## MnFe11B6 (space group Fmm2), double counting: fixed, bands: pbesol, kelvin: 600
PBEsol+DMFT at 600 K with a fixed double counting, paramagnetic results
gap in the paramagnetic DMFT spectral function: 0.0 eV
effective mass enhancement from dynamical mean-field theory: 2.45
DMFT Sommerfeld coefficient C$_{el}$/T per formula unit: 252.0 mJ/(mol K²)
DMFT persistent local moment: 1.38 μ_B
instantaneous on-site magnetic moment m$_{inst}$ (DMFT): 2.38 μ_B

## GaCoMn$_2$ (space group No. 136)
r²SCAN results
total magnetic moment per atom: 0.00 Bohr magnetons per atom
observed: GaCoMn2 (F-43m): saturation moment per atom = 0.495 μB (polycrystal, 5 K, SQUID)

## Re$_2$PCl$_{13}$ (space group No. 11)
HSE results
computed VBM–CBM gap: 2.77 eV

## AuHgAs (space group Imma)
r2SCAN+rVV10 results
E$_f$: 0.03 eV atom⁻¹

## Ni$_2$Se$_3$ (space group No. 59)
r2SCAN+rVV10 results
E$_f$: -0.20 eV atom⁻¹

## BiAu$_2$AgO (space group No. 14)
r2SCAN+rVV10 results
total magnetic moment per atom: 0.00 Bohr magnetons per atom

## MnBaO$_2$ (space group No. 74)
r²SCAN results
remark: not an altermagnet
spin polarisation of the current along its most favourable direction: 0.00 %
maximum altermagnetic spin splitting: 0.00 eV
mean altermagnetic spin-splitting energy ⟨ΔE⟩: 0.000 eV

## BaPdAl2O5 (space group P21/c)
r²SCAN results
E$_f$: -2.65 eV atom⁻¹

## GaCo$_3$Zr$_3$Ge$_2$ (space group No. 189), (11$\bar{2}$0) face
r²SCAN results
surface energy: 2.29 J/m^2

## orthorhombic NbCaO$_3$
r²SCAN results
E$_f$: -3.06 eV atom⁻¹

## Fe$_2$Cu$_4$O$_5$ (space group No. 7)
r2SCANh results
computed VBM–CBM gap: 0.90 eV

## AsF$_6$B (space group No. 1)
r2SCAN+rVV10 results
computed VBM–CBM gap: 6.30 eV